Calculated properties

Compound & Space group & System & expt. & Theory & Remark & Result \\
\hline
HfPt4Se9Te & P3m1 & neutral Se vacancy (site 1 of 9), 45-atom cell & - & GFN1-xTB (tight binding) & - & density of states within about 0.4 eV of the Fermi level 0.440 states/eV per atom \\
NbKO₃ & R3̄ & - & NbKO3 (P4mm): volume 12.98 Å³/atom (diffraction) & DFT-PBEsol & - & volume 15 Å³ per atom \\
Pd₃IrNb₄Si₄ & Pm & Ta substitutional on Nb (site 3 of 4), 1 in 8 & - & DFT-HSE06 & - & substitution energy 0.2 eV \\
MgTiNi2Sb2 & I-42d & Co substituting for Ni, 1 in 8 & - & r2SCAN+rVV10 & - & substitution energy 0.7 eV \\
La3Co2In4 & P3 & neutral In-on-Co antisite (9-fold site), 27-atom cell, from the pure elements & - & DFT-PBEsol & - & formation energy 0.2 eV \\
TaTiBa₂O₆ & Fm3̄m & W substitutional on Ta, 1 in 4 & - & DFT (LDA) & - & density of states within about 0.4 eV of the Fermi level 0.238 states/eV per atom \\
NiPt₄Co₄ & I4/mmm & - & - & DFT (LDA) & doubtful: it includes the strain energy of another functional's geometry & formation energy 0.0 eV per atom \\
AgNiPtO4 & Imma & neutral Ag vacancy, 28-atom cell & - & BEEF-vdW & - & density of states within about 0.4 eV of the Fermi level 0.273 states/eV per atom; spin polarisation near the Fermi level 68.16 %; net spin moment of the cell 3 μB; largest spin moment on one atom 0.684 μB \\
Ge₃As₂P & C2/m & 2D slab, 1 layer & - & HSE06+D3(BJ) & - & electron effective mass 0.25 electron masses \\
AlTi₃C & Pm3̄m & Ga substitutional on Al, 1 in 8 & - & PET-OMAD-S (machine-learned potential) & - & substitution energy -0.2 eV \\
Zn₂CuPd₉ & P4/mmm & Al substitutional on Zn, 1 in 8 & - & PET-OMAD-S (machine-learned potential) & - & substitution energy -1.3 eV \\
ordered Sc₈Se₀.₅S₀.₅ & P6̄2m & - & - & DFT-PBEsol & - & density of states within about 0.4 eV of the Fermi level 1.206 states/eV per atom; energy of mixing from Sc8Se and Sc8S in the P-62m structure 2.118 meV/atom \\
Ca₃Sr₃As₄P₂ & P6̄2m & - & - & DFT-r2SCAN & - & lattice constant a 7.982 Å; lattice constant c 6.061 Å \\
ordered Ba₀.₂Ca₀.₈Te & C2/m & (100) facet, 13.1 Å film & - & PBEsol+D3 & - & electron affinity 3.3 eV \\
corundum-type In2O3 & R-3c & (0001) surface, 9.7 Å film & In2O3 (Ia-3): ionisation energy 8.15 eV & WC & - & ionization energy 7.0 eV \\
Pt₄ZrHfSc₂La₂ & C222 & - & - & PET-OMat-S (machine-learned potential) & - & bulk modulus 102 GPa \\
HgCd₄S₄Se & Imm2 & (010) facet, 4.2 Å film & - & PBEsol+D3(BJ) & - & ionization energy 5.6 eV \\
RbCsBr₂F₂ & I4mm & Ba substitutional on Rb, 1 in 5 & - & PET-OMat-S+D3(BJ) (machine-learned potential) & - & substitution energy -2.8 eV \\
SrO₂ & Cmcm & - & - & DFT-r2SCAN & - & calculated smallest direct gap 3.352 eV \\
Sn₂Na₃F₆Cl & R3̄c & Bi substitutional on Sn, 1 in 4 & - & r2SCAN+rVV10 & doubtful: the k-mesh, or the interpolation on it, may be too coarse & net spin moment of the cell 0.500 μB; largest spin moment on one atom 0.057 μB \\
LaN₂ & Fm3̄m & (110) facet, 4.1 Å film & - & DFT-r2SCAN & - & mean distance to the nearest neighbour 1.635 Å; distance between the film's outermost nuclei 1.846 Å; shortest distance between two atoms 1.285 Å \\
Hg2Zn3Te5 & R3m & (11-20) surface, 4.4 Å film & - & DFT-HSE06 & - & calculated smallest direct gap 2.584 eV \\
Bi₂Ca₂Sr₂S & I4/mmm & - & - & r2SCAN+SOC & - & hole mass (harmonic mean over directions) 0.166 m_e \\
Mo₃V₃Si₂ & R32 & (101̄0) facet, 5.8 Å film & - & DFT-PBEsol & - & surface energy 3.1 J/m² \\